Calculated properties

With r2SCAN meta-GGA, we obtain for K<sub>2</sub>CoMnS<sub>4</sub> [P2/m, No. 10] a calculated energy gap of 0.00 eV. Calculations on NaNi<sub>3</sub>GaO<sub>5</sub> [P2<sub>1</sub>/m, No. 11] with r2SCAN meta-GGA yield a formation enthalpy of -1.50 eV atom⁻¹. With r2SCAN meta-GGA, we obtain for ZrTaO3F3 [R3] a ρ<sub>calc</sub> of 4.85 g/cm³ and a crystal binding energy relative to isolated atoms of 6.68 eV atom⁻¹. Calculations on ICl<sub>3</sub> [P-1, No. 2] with diffusion Monte Carlo on cohesion (with LDA's fixed nodes) yield an E<sub>coh</sub> (DMC) of 1.44 eV atom⁻¹. With r2SCAN+rVV10, we obtain for Be(H<sub>2</sub>PO<sub>2</sub>)<sub>2</sub> [I-42d, No. 122] a ρ<sub>calc</sub> of 0.84 g/cm³, a ΔE vs. competing phases of 82 meV per atom and a crystal binding energy relative to isolated atoms of 4.30 eV atom⁻¹. Calculations on KZnP [P6<sub>3</sub>/mmc, No. 194] with evGW0 yield a calculated energy gap of 1.96 eV. Calculations on Ca<sub>2</sub>Sb [I4/mmm, No. 139] with DFT (PBE) yield a net spin moment of 0.00 Bohr magnetons per atom. With r2SCAN meta-GGA, we obtain for Sr<sub>2</sub>TiGeO<sub>6</sub> [P4/mmm, No. 123] a mean atomic volume of 11.5 Å³ per atom. With r2SCAN+rVV10, we obtain for Cs<sub>2</sub>PbCl<sub>2</sub>F<sub>4</sub> [I4/mmm, No. 139] a ρ<sub>calc</sub> of 4.91 g/cm³ and a crystal binding energy relative to isolated atoms of 3.54 eV atom⁻¹. Calculations on AgAlS<sub>2</sub> [P3m1, No. 156] with HSE06 hybrid DFT yield a calculated minimum direct energy gap of 2.94 eV. As measured, AgAlS2 (I-42d) has a band gap of 3.13 eV (single crystal, room-temperature gap). Calculations on K<sub>3</sub>Mo<sub>4</sub>O<sub>12</sub> [P4/mmm, No. 123] with r2SCAN meta-GGA yield a mean atomic volume of 12.4 Å³ per atom. Calculations on Rh<sub>2</sub>Ir<sub>3</sub>Si<sub>3</sub> [Pbam, No. 55] (spin polarisation off) with DFT (PBE) yield a mean atomic volume of 13.7 Å³ per atom. With the RPA on the volume (on PBEsol's orbitals), we obtain for Li<sub>3</sub>Ga(BO<sub>3</sub>)<sub>2</sub> [P-1, No. 2] a volume in the random-phase approximation of 9.76 Å³ per atom. In the lab, it shows a volume of 9.46 Å³/atom (diffraction). With r2SCAN meta-GGA, we obtain for Sm<sub>6</sub>O<sub>8</sub>(O<sub>2</sub>) [C2/m, No. 12] a mean atomic volume of 14.5 Å³ per atom. Calculations on MgBe<sub>2</sub>N<sub>2</sub> [I4/mmm, No. 139] with r2SCAN+rVV10 yield a net spin moment of 0.00 Bohr magnetons per atom. With r2SCAN meta-GGA, we obtain for Cu<sub>2</sub>NiMn<sub>3</sub>O<sub>8</sub> [R-3m, No. 166] a ρ<sub>calc</sub> of 5.69 g/cm³, a ΔE vs. competing phases of -12 meV per atom and a crystal binding energy relative to isolated atoms of 4.82 eV atom⁻¹.